Task: estimate the DFT (PBEsol) result for Cu2PdH2 (No. 139).
Answer: formation energy 0.01 eV per atom

Q: What does DFT (PBEsol) give for α-Sn (Fd-3m) (-2% uniaxial strain along [111])?
A: The density of states within about 0.2 eV of the Fermi level is 0.071 states/eV per atom, the energy relative to the unstrained cell is 2.476 meV/atom and the uniaxial stress, positive in tension is -1.213 GPa.

In the lab, BaMg2Sb2 (P-3m1) shows a volume of 31.92 Å³/atom (diffraction).
Task: estimate the PET-OMAD-S+D3(BJ) (machine-learned potential) result for BaMg2Sb2 (No. 164).
Answer: volume 30.1 Å³ per atom

Task: estimate the MACE-MPA-0 (machine-learned potential) result for NbSiC2 (P3m1).
Answer: elastic constant C44 41.76 GPa, Poisson's ratio (Hill average) 0.347, longitudinal speed of sound in a polycrystal 6.439 km/s, transverse speed of sound in a polycrystal 3.116 km/s and elastic Debye temperature 448.2 K

Task: estimate the DFT (PBEsol) result for MgCd3O4 (No. 221).
Answer: elastic Debye temperature 412.0 K

Q: What does DFT (r2SCAN) give for AlB2N2P (No. 119) (-1.2% [100] uniaxial strain)?
A: The electron effective mass is 0.34 electron masses.

Experiment gives GaAs (F-43m) an electron mass of 0.067 m_e (cubic, 300 K).
Q: What does rVV10 give for ZB GaAs (remark: doubtful: the gap is so narrow that the bands may be inverted)?
A: The electron effective mass is 0.01 electron masses.

As measured, CaMg2As2 (P-3m1) has a volume of 23.26 Å³/atom (diffraction).
Q: What does DFT (r2SCAN) give for CaMg2As2 (P-3m1)?
A: The volume is 23.4 Å³ per atom.